Calculated properties

We ran GGA-PBEsol on tetragonal Ca1 O6 Sr1 Zr2 (space group #99) and found that its volume is 14 Å³/atom.
When IrAl3 (space group R-3m) (-1.6% uniaxial strain along [1-100]) is calculated with LDA, the density of states within about 0.2 eV of the Fermi level is 0.387 states/eV per atom.
We ran GGA-PBEsol on cubic H1 Li1 (space group #225) (+1.8% shear strain between [110] and [001]) and found that its energy relative to the unstrained cell is 0.379 meV/atom and its shear stress is 0.880 GPa.
When InGaS3 (space group C2/m) is calculated with r²SCAN+D4, the mean electron mass is 0.12 m_e.
When Li3Au (space group Fm-3m) is calculated with PET-MAD-S 1.6 (machine-learned potential), the shear modulus (Hill average) is 10.85 GPa, the Young's modulus (Hill average) is 29.67 GPa, the elastic constant C11 is 40.61 GPa, the elastic constant C12 is 35.47 GPa, the elastic constant C44 is 25.16 GPa and the Poisson's ratio (Hill average) is 0.367.
When orthorhombic Al4 Cu2 Ni1 Pt1 (space group #25) is calculated with r²SCAN (remark: doubtful: it includes the strain energy of another functional's geometry), the energy of formation is -0.5 eV/atom.
When monoclinic Al2 Ga3 In1 P6 (space group #6) (+1.5% uniaxial strain along [010]) is calculated with GGA-PBE (remark: doubtful), the mean electron mass is 0.21 m_e.
When monoclinic Ge1 N4 Si2 (space group #11) (+3.6% shear strain between [100] and [010]) is calculated with r²SCAN, the computed smallest direct gap is 4.341 eV.
We ran RPBE on tetragonal Fe1 Ru1 (space group #123) (remark: doubtful) and found that its density of states within about 0.2 eV of the Fermi level is 1.478 states/eV per atom and its mean Fermi velocity is 4.126 10⁵ m/s.
We ran revTPSS on an ultrathin sheet of Ga2 S1 Se1 (+2% uniaxial strain along a shortest lattice vector, other dimensions held) (remark: doubtful) and found that its ionization energy is 6.0 eV.
When orthorhombic B2 Cr1 W1 (space group #38) (+2.4% biaxial strain in the (100) plane, other dimensions held) is calculated with LDA, the mean distance to the nearest neighbour is 2.028 Å, the shortest distance from B to its first shell of neighbours is 1.799 Å and the longest distance from B to its first shell of neighbours is 1.799 Å.
When trigonal As1 Ga1 In1 P1 (space group #156) (-3% uniaxial strain along [0001]) is calculated with GGA-PBEsol, the computed band gap is 0.2 eV.
When Sr2RuTaO6 (space group P4/mmm) is calculated with SCAN (remark: doubtful: it includes the strain energy of another functional's geometry), the energy of formation is -2.8 eV/atom.
We ran MACE-MPA-0 (machine-learned potential) on cubic Cu1 Ni2 Sn1 (space group #225) and found that its bulk modulus is 153 GPa.
When monoclinic Al1 N2 Sc1 (space group #8) (+3% uniaxial strain along [001]) is calculated with GGA-PBE (remark: doubtful), the mean electron mass is 1.59 m_e.
We ran PET-MAD-S 1.6 (machine-learned potential) on monoclinic As4 Ge2 Sr3 (space group #14) (-2% biaxial strain in the (001) plane) and found that its energy relative to the unstrained cell is 5.629 meV/atom and its mean in-plane stress, positive in tension is -1.657 GPa.
When monoclinic Hf1 N2 Zr1 (space group #12) is calculated with GGA-PBEsol, the density of states within about 0.4 eV of the Fermi level is 0.306 states/eV per atom.
When a sheet of CrPS4 (+1% biaxial strain in its plane) is calculated with GGA-PBE, the ionization energy is 5.9 eV.
When orthorhombic As1 Cu1 Pt1 S2 (space group #36) is calculated with r²SCAN, the lattice constant a is 3.768 Å, the lattice constant b is 15.82 Å, the lattice constant c is 5.871 Å, the density is 7.547 g/cm³, the mean distance to the nearest neighbour is 2.290 Å and the shortest distance from As to its first shell of neighbours is 2.277 Å. In the lab, it shows a = 3.756, b = 15.876, c = 5.852 Å (diffraction, on the paper's own axes). In the lab, As1 Cu1 Pt1 S2 (daomanite, Ama2) shows a density of 7.57 g/cm³.
When MnZrO3 (space group R3c) is calculated with GGA-PBE, the volume is 12 Å³/atom.
We ran GGA-PBE on orthorhombic As1 K4 Li2 P1 (space group #38) (+3% biaxial strain in the (001) plane) and found that its computed smallest direct gap is 0.872 eV.
We ran GGA-PBE on orthorhombic Al1 As1 In1 Sb1 (space group #25) (+2.4% biaxial strain in the (001) plane, other dimensions held) and found that its lowest optical phonon at the zone centre (negative if imaginary) is 61.29 cm⁻¹.
We ran GGA-PBE on RuNiSnSi (space group Pmn21) and found that its lattice constant a is 3.682 Å, its lattice constant b is 6.275 Å, its lattice constant c is 5.525 Å, its density is 7.975 g/cm³, its mean distance to the nearest neighbour is 2.414 Å and its shortest distance from Ru to its first shell of neighbours is 2.357 Å.
We ran PET-OMat-S (machine-learned potential) on orthorhombic N6 Nb5 Ta1 (space group #25) (+1% biaxial strain in the (100) plane, other dimensions held) and found that its energy relative to the unstrained cell is 5.480 meV/atom and its mean in-plane stress, positive in tension is 7.775 GPa.